Sn2Zn3Se3Te2 in R-3m; HSE06; theoretical band-gap energy 0.0 eV
YP5 in P2_1/m, uniaxial strain ε = +2% along [100]; HSE06; theoretical band-gap energy 0.7 eV
Sr2Cu3O5 in Cmmm, +2% biaxial strain in the (010) plane, other dimensions held; r²SCAN; theoretical band-gap energy 0.0 eV
C28H12F4N4O2S2 in P-1; rVV10; theoretical band-gap energy 0.3 eV
Co4CuNiAl2 in Cmmm; PBEsol; theoretical band-gap energy 0.0 eV
HfZrVS6 in P3m1, shear strain of +2.25% between the [11-20] and [1-100] directions; rev-vdW-DF2; theoretical band-gap energy 0.0 eV
TlVF8 in Amm2, on the lattice of TlNbF8; DSH; theoretical band-gap energy 5.5 eV
Zr3Pt2Si4 in C2/m, (010) in-plane biaxial strain of +0.75%; TASK; theoretical band-gap energy 0.0 eV
Ca2Ga2O5 in Ima2, -2% biaxial strain in the (001) plane; evGW0@r2SCAN; theoretical band-gap energy 4.9 eV
NaGaSb in C2/m, constrained to the NaGaAs lattice; PBEsol (remark: doubtful: the gap is so narrow that the bands may be crossed or inverted); theoretical band-gap energy 0.0 eV
V3Cr2 in I4/mmm; WC; theoretical band-gap energy 0.0 eV
AlSbSiS in P3m1, on the lattice of AlAsSiS; PBEsol+D3; theoretical band-gap energy 0.0 eV
B4NP2As in Pmm2; GFN1-xTB (tight binding) (remark: doubtful: it relaxed to a cell whose proportions differ from the given one's by over 8%); theoretical band-gap energy 0.0 eV
Cs3NaNb4O12 in Im-3m; HSE06; theoretical band-gap energy 2.6 eV
Y2Pt4PbGa in P-3m1; r²SCAN; theoretical band-gap energy 0.0 eV
PtCoGeSi in P4mm, constrained to the PtTiGeSi lattice; PBEsol; theoretical band-gap energy 0.0 eV
CaH2 in Fm-3m; OFR2; theoretical band-gap energy 0.3 eV
Mg2CdZnO4 in Pm, +1.6% uniaxial strain along [100]; HSE06@PBE; theoretical band-gap energy 2.9 eV
Rb2LaSbTe3S in Pm; GW (G0W0 from r2SCAN); theoretical band-gap energy 2.2 eV
B19 NbPt, shear strain of +3.6% between the [010] and [001] directions; LDA; theoretical band-gap energy 0.0 eV; vs measured: unstrained NbPt (phase not stated): band gap = 0 eV (a metal, no gap)
W2Co3PtNi2 in Pmm2; OFR2; theoretical band-gap energy 0.0 eV
GePoTe in P2_1/m; HSE06; theoretical band-gap energy 0.0 eV
V4Ir4Zn3Cu in I4mm; PBEsol; theoretical band-gap energy 0.0 eV
TiAg6Al5 in Cmmm, (001) in-plane biaxial strain of +0.5%; r²SCAN; theoretical band-gap energy 0.0 eV
Mg2RuCu in P4/mmm, +3% biaxial strain in the (110) plane, other dimensions held; PBEsol; theoretical band-gap energy 0.0 eV
SnMo3S2Te6 in P3m1; r²SCAN; theoretical band-gap energy 0.0 eV
Zr3Ni4Ge2Si2 in Immm, (010) in-plane biaxial strain of +1%; HISS; theoretical band-gap energy 0.0 eV
RbHgTlCl6 in P312; HSE06; theoretical band-gap energy 3.4 eV
CSe2 in P4_2/mnm, under an applied pressure of 3 GPa; HLE17; theoretical band-gap energy 1.9 eV
wurtzite ZnTe in P6_3mc, uniaxial strain ε = -1% along [11-20]; rMGGAC; theoretical band-gap energy 2.6 eV; vs measured: ZnTe (P63mc): band gap = 2.3 eV (nanostructure, micro-photoluminescence of single nanowires at room temperature)
Cs2RbTaS2Se2 in Cmm2; HSE06; theoretical band-gap energy 3.4 eV
C12H12N2Te2 in P-1, uniaxial strain ε = -1.5% along [001]; r2SCAN+D3(BJ); theoretical band-gap energy 1.6 eV